Simulation summary

| Crystal | Symmetry | Case | experimental value | Theory | Remark | Volume [Å³/atom] |
|---|---|---|---|---|---|---|
| Fe₄Pt | R-3m, #166 | - | - | DFT (PBE) | - | 12.8 |
| MgSiO₃ | C2/m, #12 | under uniaxial strain of +2.25% in the [010] direction | unstrained MgSiO3 (Pbca): volume 10.43 Å³/atom (diffraction) | SevenNet-0 (machine-learned potential) | - | 10.5 |
| wurtzite MgSe | P6₃mc, #186 | - | - | DFT (PBE) | - | 26.9 |
| Sr₃NbTi₂O₉ | P4/mmm, #123 | under biaxial strain of -4.5% in the (001) plane | - | DFT (PBE) | - | 11.9 |
| Li₂TaNbO₆ | R-3, #148 | pressurized to 6 GPa | - | CHGNet 0.3.0 (machine-learned potential) | - | 10.6 |
| Mg₂PbSbBr₃ | P4/mmm, #123 | pressurized to 0.5 GPa | - | MACE-MPA-0 (machine-learned potential) | - | 30.6 |
| B2 NiAl | Pm-3m | -0.5% biaxial strain in the (001) plane | unstrained NiAl (Pm-3m): volume 11.96 Å³/atom (diffraction) | MACE-MPA-0 (machine-learned potential) | - | 12.0 |
| CuGaAl | Fmmm, #69 | - | - | SevenNet-l3i5 (machine-learned potential) | doubtful: it relaxed to a cell whose proportions differ from the given one's by over 8% | 15.3 |
| Sn₂Ge₂SeSTe₂ | Pm, #6 | - | - | DFT (LDA) | - | 25.3 |
| Zr₃Si₂O₁₀ | C2/m, #12 | - | - | DFT (r2SCAN) | - | 11.7 |
| Ba₂SbTaO₆ | Fm-3m, #225 | - | - | DFT (LDA) | - | 14.9 |
| CuAu-type In₀.₅Ga₀.₅As | - | - | - | vdW-DF | - | 28.6 |
| Eu₃GaO | Pm-3m, #221 | under uniaxial strain of +1.5% in the [111] direction | - | DFT (PBE) | - | 24.5 |
| In3P2As | P63mc | - | - | GFN1-xTB (tight binding) | - | 27.1 |
| AgIn | P-6m2 | +2% biaxial strain in the (11-20) plane | - | DFT (LDA) | - | 19.2 |
| PtNi₃In₄ | R3, #146 | - | - | MACE-MPA-0 (machine-learned potential) | - | 16.7 |
| Cu₂PbSnS₅ | P3m1, #156 | pressurized to 0.5 GPa | - | DFT (LDA) | - | 17.9 |
| W₃MnCo₄P₄ | Pm, #6 | under biaxial strain of -0.8% in the (010) plane | - | DFT (PBEsol) | - | 11.5 |
| Na₃Bi | Fm-3m, #225 | - | - | DFT (PBE) | - | 28.4 |
| In₂Ga₂SeTe₃ | Fmm2, #42 | under biaxial strain of -1.5% in the (100) plane | - | DFT (r2SCAN) | - | 29.4 |
| Rb2PdC2 | P-3m1 | - | volume 26.30 Å³/atom (diffraction) | DFT (r2SCAN) | - | 26.5 |
| TlHg3O2 | Pmma | - | - | PBE+D3(BJ) | - | 23.1 |
| AlGa₂Sb₃ | P3m1, #156 | - | - | DFT (PBEsol) | - | 28.8 |
| NbTi₃Si₂Ge₂ | Pmmm, #47 | - | - | DFT (r2SCAN) | - | 15.6 |
| Nb3WO8 | C2/m | -2.25% biaxial strain in the (001) plane | - | DFT (r2SCAN) | - | 11.3 |
| Sr₂HfTiO₆ | P4/m, #83 | under biaxial strain of -0.75% in the (001) plane | - | DFT (PBE) | - | 13.0 |
| ordered CdSe₀.₂₅Te₀.₇₅ | P3m1, #156 | under biaxial strain of -1% in the (0001) plane | - | DFT (r2SCAN) | - | 33.2 |
| Lu₂ScAlO₆ | I4/m, #87 | - | - | DFT (PBEsol) | - | 10.9 |
| La₂Ag₄TlCd | P4/mmm, #123 | - | - | MACE-MPA-0 (machine-learned potential) | - | 24.6 |
| paraelectric LiNbO3 | R-3c | at 20 GPa | LiNbO3 (R-3c) at ambient pressure: volume 10.29 Å³/atom (diffraction) | DFT (PBE) | - | 9.8 |
| Zr3Ti3In2C2 | P-4m2 | - | - | DFT (LDA) | - | 16.4 |
| CaIrO3-type Ga₂O₃ | Cmcm, #63 | - | Ga2O3 (C2/m): volume 10.44 Å³/atom (273 K, diffraction) | SevenNet-0+D3(BJ) (machine-learned potential) | - | 9.4 |